Simulation summary

- InGaN2 in P3m1, at 6 GPa: PET-OMAD-S (machine-learned potential) average volume per atom 12.9 Å³ per atom
- Mn₅Fe in #189: HSE06 average volume per atom 10.0 Å³ per atom
- Co2PtNiAlSi in I212121: HSE06 average volume per atom 13.2 Å³ per atom
- Ti3TaGe2 in P2/m: MACE-MPA-0 (machine-learned potential) average volume per atom 16.1 Å³ per atom
- Nb₃VZn₂C₂ in #156: PBEsol average volume per atom 13.6 Å³ per atom
- CdZn₂PBr₃ in #6: HSE06 average volume per atom 28.6 Å³ per atom
- RhPtGe in F-43m: PBEsol average volume per atom 15.7 Å³ per atom
- ordered Cd₀.₇₅Zn₀.₂₅Se in #215: r2SCAN average volume per atom 27.2 Å³ per atom
- MoWAl in #42: HSE06 average volume per atom 15.4 Å³ per atom
- 3R-NbSe₂ in #160: GFN1-xTB (tight binding) (remark: doubtful: it relaxed to a cell whose proportions differ from the given one's by over 8%) average volume per atom 17.7 Å³ per atom; vs experiment: volume = 21.62 Å³/atom (diffraction)
- Fe₃Al in #225, ε_biax = +2% in the (001) plane: LDA (remark: doubtful: the run may have ended in a false, metastable or unconverged electronic or spin state) average volume per atom 10.8 Å³ per atom
- CaNi₃ZnAl in #10, -0.5% [100] uniaxial strain: PET-OMat-S (machine-learned potential) average volume per atom 15.0 Å³ per atom
- CrIr₃ in #221, ε_biax = -0.75% in the (110) plane: PBEsol average volume per atom 13.3 Å³ per atom
- CaCu4Cd in F-43m: PBEsol+D3(BJ) average volume per atom 14.4 Å³ per atom
- Rh₃PtAl₄ in #47: BEEF-vdW average volume per atom 13.9 Å³ per atom
- Al2MoVN4 in P3m1: MACE-MPA-0 (machine-learned potential) average volume per atom 9.2 Å³ per atom
- α-Bi₂SeO₅ in #39: r²SCAN+D3(BJ) average volume per atom 15.8 Å³ per atom; vs experiment: volume = 15.91 Å³/atom (293 K, diffraction)
- Li₂GeTe₃ in #44: PET-OMat-S (machine-learned potential) average volume per atom 31.1 Å³ per atom
- RbTaF₆ in #225, +1% [001] uniaxial strain: PET-OMat-S (machine-learned potential) average volume per atom 27.0 Å³ per atom
- InAl4Sb5 in Imm2, +3% biaxial strain in the (001) plane: PET-OMAD-S (machine-learned potential) average volume per atom 30.9 Å³ per atom
- ZnCo₂Ga in #225: HSE06 average volume per atom 11.4 Å³ per atom
- MnTlAl2 in I4/mmm: PBEsol (remark: not the ground state) average volume per atom 16.4 Å³ per atom
- Sn₃C in #166: PET-OMat-S (machine-learned potential) average volume per atom 23.8 Å³ per atom
- SrBeSbH in #156, -3% [0001] uniaxial strain: LDA average volume per atom 17.4 Å³ per atom
- InAl4P3As2 in Imm2, -1.2% biaxial strain in the (001) plane: GFN1-xTB (tight binding) average volume per atom 22.0 Å³ per atom
- ordered HfSe₁.₅Te₀.₅ in #156, -0.75% [11̄00] uniaxial strain: rVV10 average volume per atom 27.0 Å³ per atom
- Zr₄W in #87: HSE06 average volume per atom 21.8 Å³ per atom
- Al3ZnIn2 in P4/mmm: r2SCAN average volume per atom 19.2 Å³ per atom
- Rb₃WO₃F₃ in #146: r2SCAN average volume per atom 19.0 Å³ per atom
- Sn3S2Se4 in P3m1, +0.5% uniaxial strain along [0001]: SevenNet-l3i5+D3(BJ) (machine-learned potential) average volume per atom 25.1 Å³ per atom
- Ba₂AgCuP₂ in #187: PET-OMat-S (machine-learned potential) average volume per atom 25.3 Å³ per atom
- I₂Br in #5, +1% [010] uniaxial strain: vdW-DF-C09 average volume per atom 36.5 Å³ per atom